crystal	symmetry	system	method	remark	result	observed
NiRu3Y4 (100) surface	I4/mmm	film 4.7 angstroms in thickness	PBEsol	-	N(E) within ~0.2 eV of EF 1.030 states/eV per atom	-
HfYB4	P-3m1	titanium on the hafnium site, 1-in-9 replacement	PBEsol	-	substitution energy 0.2 eV	-
chalcostibite CuSbS2	Pnma	C substituting for S (3-fold site), 6.25% C	PBEsol	doubtful: the cells may differ in a second way, such as a distortion that only some of them made, so their differences needn't come from the stated change	theoretical width of the largest electronic gap close to EF 0.357 eV	undoped CuSbS2 (Pnma): band gap 1.4 eV (powder, diffuse reflectance)
SrCuZnGe2	P4/nmm	(100) surface, 8.6 Å film	MACE-MPA-0 (machine-learned potential)	-	surface energy γ 0.7 J m⁻²	-
K2S2O5	P21/m	nitrogen on the oxygen site (site 1 of 3), 1-in-20 replacement	HSE06	-	lattice parameter along the a axis 7.058 Å; lattice constant b 6.174 Å; lattice constant c 7.735 Å; average distance from the dopant site to its nearest neighbor 1.456 Å; ΔV_atom/V_atom 0.976 %	-
AuNaSe2 (010) surface	P21/c	film 12.5 angstroms in thickness	r2SCAN	-	VBM depth below vacuum 5.0 eV	-
GaIn3As4	P3m1	-	r2SCAN	-	lattice parameter along the a axis 4.233 Å; lattice constant c 13.97 Å; crystal density 5.471 g/cm^3; average distance from each atom to its closest neighbor 2.572 Å; shortest interatomic distance 2.467 Å	-
Zn5RhY6 (010) surface	Cmmm	film 22.2 angstroms in thickness	optPBE-vdW	-	N(E) within ~0.2 eV of EF 0.799 states/eV per atom	-
inverse perovskite Sr3GeO	Pnma	-	PBEsol	-	formation energy -1.5 eV/atom	-
Rh3Ru	Pm-3m	-	HSEsol	-	N(E) within ~0.4 eV of EF 0.925 states/eV per atom	-
Au4RuSc5 (101) surface	P4/mmm	film 12.9 angstroms in thickness	SevenNet-l3i5 (machine-learned potential)	-	surface energy γ 1.2 J m⁻²	-
ZnMg4Se5	R3m	-	r2SCAN	-	average electron effective mass 0.20 m0	-